- ordered CaTe0.25Se0.75 in #166: RS-DDH calculated lowest direct bandgap 3.509 eV
- Ag2ScBO4 in #82, +2.4% shear strain between [100] and [001]: DFT-HSE06 calculated lowest direct bandgap 2.929 eV
- InB3P2As2 in #8: DFT-HSE06 (remark: doubtful) calculated lowest direct bandgap 1.115 eV
- Ta2S5 in #12: MS-PBEl (remark: doubtful: the gap is so narrow that the bands may be crossed or inverted) calculated lowest direct bandgap 0.332 eV
- ScInAl2N4 in P-4m2, +1.6% biaxial strain in the (001) plane: DFT-PBEsol calculated lowest direct bandgap 2.077 eV
- SnS2 in #227: RS-DDH calculated lowest direct bandgap 2.432 eV [measured: SnS2 (P-3m1): smallest direct gap = 2.88 eV (optical measurement)]
- ordered AlAs0.5Sb0.5 in #115, +2.4% biaxial strain in the (001) plane: SCAN+rVV10 calculated lowest direct bandgap 0.841 eV
- TiPt2S3Se3 in P3m1: optB88-vdW calculated lowest direct bandgap 0.265 eV
- CsLiAu2F8 in Imm2: HISS+SOC calculated lowest direct bandgap 5.359 eV
- ZnAl2O4 spinel, -3% biaxial strain in the (110) plane: r2SCAN+D3(BJ)-ATM calculated lowest direct bandgap 4.853 eV
- MgHfN2 in #166: WC calculated lowest direct bandgap 2.285 eV
- ordered HfS0.5Se1.5 in #12: HSE06+D3(BJ) calculated lowest direct bandgap 1.277 eV [measured: HfS0.5Se1.5 (alloy, P-3m1): band gap = 1.35 eV (300 K, optical absorption edge)]
- Cs2MgGeTe4 in #121: DFT-HSE06 calculated lowest direct bandgap 2.008 eV
- Rb2Te5 in #12: DFT-HSE06 calculated lowest direct bandgap 1.223 eV
- BaMgAg2V2O8 in #147, +2.25% uniaxial strain along [1-100]: DFT-PBEsol calculated lowest direct bandgap 2.782 eV
- CsAlSi in #194: M05-2X calculated lowest direct bandgap 2.227 eV
- RbBC in P63/mmc: DFT-HSE06 calculated lowest direct bandgap 1.130 eV
- Ga2AlAs3 in #156, at 2 GPa: HSE12s calculated lowest direct bandgap 1.981 eV
- 3R-MoS2 in #160, -0.8% biaxial strain in the (0001) plane: rev-vdW-DF2 calculated lowest direct bandgap 1.815 eV
- Te2Se in #160: MN15 calculated lowest direct bandgap 1.930 eV
- Cu2ZnGeTe4 in I-4: LAK calculated lowest direct bandgap 0.359 eV
- CsZn4P2As in P4/mmm: DFT-HSE06 calculated lowest direct bandgap 0.866 eV
- MgHgZn2Se4 in #156, on the lattice of MgHgZn2S4: GLLB-SC calculated lowest direct bandgap 1.707 eV
- Li2HgCl3I in P1: DFT (LDA) calculated lowest direct bandgap 2.289 eV
- InGa5BAs7 in #160, +3% uniaxial strain along [0001]: HISS calculated lowest direct bandgap 0.378 eV, E_strained − E_unstrained 10.11 meV atom⁻¹, axial stress under uniaxial loading (tensile positive) 4.901 GPa
- Ca4N2ClI in #187, -3% uniaxial strain along [11-20], other dimensions held: DFT-HSE06 calculated lowest direct bandgap 3.423 eV, E_strained − E_unstrained 7.926 meV atom⁻¹, axial stress under uniaxial loading (tensile positive) -4.187 GPa
- Cs2Pb2I2Cl3Br in #38, +3.6% shear strain between [100] and [001]: DFT-HSE06 calculated lowest direct bandgap 2.384 eV, E_strained − E_unstrained 0.801 meV atom⁻¹, shearing stress 0.175 GPa
- Cs2TiSe3 in #63, +2% biaxial strain in the (010) plane: DFT-HSE06 calculated lowest direct bandgap 2.029 eV, E_strained − E_unstrained 3.427 meV atom⁻¹, mean in-plane normal stress in the tension-positive convention 0.748 GPa
- Al2BAs2Sb in #44: DFT-HSE06 calculated lowest direct bandgap 2.115 eV
- BaTaNbO6 in #8, -0.75% uniaxial strain along [001]: RS-DDH calculated lowest direct bandgap 6.141 eV
- Li2ClBr in P-4m2, at 0.5 GPa: BLYP+D3 calculated lowest direct bandgap 5.653 eV
- AlAs, +1.5% biaxial strain in the (110) plane: DFT-HSE06 calculated lowest direct bandgap 2.562 eV [measured: unstrained AlAs (zincblende, F-43m): smallest direct gap = 3.0 eV]